At the GGA-PBEsol level, Mo₃WO₈ (P2/m, #10) (constrained to the Nb₃WO₈ lattice) shows a mean distance to the closest neighbouring atom of 1.984 angstrom and a Mo-site bond length averaged over the 6 nearest neighbours of 2.044 angstrom. At the WC level, Ba₂ZnOsO₆ (Fm-3m, #225) shows an electronic DOS in a window of about ±0.2 eV centered on the Fermi energy of 0.482 states/eV per atom, a DOS spin polarization near EF of 87.71 % and a highest spin magnetic moment among all atomic sites of 1.007 μ_B. According to GGA-PBEsol, rocksalt scandium arsenide has a DOS at EF of 0.131 states/eV per atom, a Voigt–Reuss–Hill shear modulus of 58.33 GPa, an isotropic Young's modulus in the Voigt–Reuss–Hill (VRH) scheme of 144.8 GPa, a C11 of 215.2 GPa, a C12 of 32.06 GPa and a C44 of 42.79 GPa. According to SevenNet-l3i5 (machine-learned potential), PdCo₃GeSi₃ (Pm, #6) has an atomic volume of 13 Å³ per atom. At the DFT-LDA level, LaTiO₂Te (P4/mmm, #123) (remark: doubtful: it includes the strain energy of another functional's geometry) shows a ΔEf of -2.0 eV atom⁻¹. At the GGA-PBE level, Ti₃SiO₈ (C2/m, #12) ((001) plane strained biaxially by +1.6%) shows a computed energy band gap of 1.4 eV. According to r²SCAN, MgSnP₂ (R3m, #160) has a ΔEf of -0.3 eV atom⁻¹. According to GGA-PBEsol, tungsten disulphide (P6₃/mmc, #194) (constrained to the WSe₂ lattice) has a computed direct band gap of 1.268 eV. In the lab, WS2 (P63/mmc) shows a smallest direct gap of 1.97 eV (roughly, as the A exciton's energy, at an unstated temperature, by spectroscopic ellipsometry, on exfoliated multilayer flakes). At the GGA-PBEsol level, TiNbRu₂ (P4/mmm, #123) (constrained to the TiMoRu₂ lattice) shows an electronic DOS in a window of about ±0.2 eV centered on the Fermi energy of 0.816 states/eV per atom and a mean Fermi velocity ⟨vF⟩ of 4.043 10⁵ m/s. At the GGA-PBE level, silver plumbite (C2/c, #15) (-2% axial strain in the [100] direction) shows an average electron effective mass of 0.56 m₀. At the PBEsol0 level, WZ aluminum arsenide shows a computed direct band gap of 3.154 eV. Experimentally, AlAs (F-43m) has a smallest direct gap of 3.0 eV (approximate). According to GW (G0W0 from PBE), Mg₂ZnO₃ (P-3m1, #164) (-2.4% axial strain in the [0001] direction) has a computed energy band gap of 4.9 eV. At the r2SCAN+rVV10 level, TaNbW2S8 (Pmm2) shows an electronic DOS in a window of about ±0.4 eV centered on the Fermi energy of 0.388 states/eV per atom. At the GGA-PBE level, CsLiCrO4 (F-43m) (+3% biaxial strain in the (111) plane) (remark: doubtful) shows an average electron effective mass of 3.63 m₀. At the GGA-PBE level, Sc2Sb2SeSTe4 (Imm2) shows an atomic volume of 29 Å³ per atom. At the GGA-PBEsol level, lanthanum niobate (P-4m2, #115) shows a ΔEf of -2.9 eV atom⁻¹. At the r²SCAN level, Rb₂SrBaBr₆ (P2₁/c, #14) shows a computed energy band gap of 5.0 eV. According to GGA-PBE, Sn₃GeSi₂N₈ (C2, #5) (+1.6% axial strain in the [010] direction) has an average electron effective mass of 0.19 m₀. According to DFT-LDA, layered perovskite La₂Ag₂Ti₃O₁₀ (P = 10 GPa) has a unit-cell edge length a of 3.746 angstrom, a cell length c of 27.03 angstrom, a ρ_calc of 6.981 g cm⁻³, a mean distance to the closest neighbouring atom of 1.951 angstrom, a minimum first-shell coordination distance d_min of O of 1.719 angstrom and a d_max from O to its first coordination shell of 1.929 angstrom. In the lab, La2Ag2Ti3O10 (I4/mmm) at ambient pressure shows a = 3.825, c = 28.884 Å (diffraction). At the rev-vdW-DF2 level, W2S3Te (P-3m1) shows a computed energy band gap of 0.3 eV. According to SCAN, diantimony tetroxide (P4₂/mnm, #136) (remark: doubtful: it includes the strain energy of another functional's geometry) has a ΔEf of -1.3 eV atom⁻¹. Experiment gives Sb2O4 (phase not stated) a formation enthalpy of -907.5 kJ/mol, or -1.568 eV/atom (298 K). According to GGA-PBE, TaVS₅ (I4mm, #107) (P = 1 GPa) has an electronic DOS in a window of about ±0.2 eV centered on the Fermi energy of 0.582 states/eV per atom. At the GGA-PBE level, La2Mn5B2 (R-3m) shows a ΔEf of -0.1 eV atom⁻¹. At the GGA-PBE level, TaNbO₄ (P-42₁m, #113) shows an electronic DOS in a window of about ±0.4 eV centered on the Fermi energy of 0.439 states/eV per atom.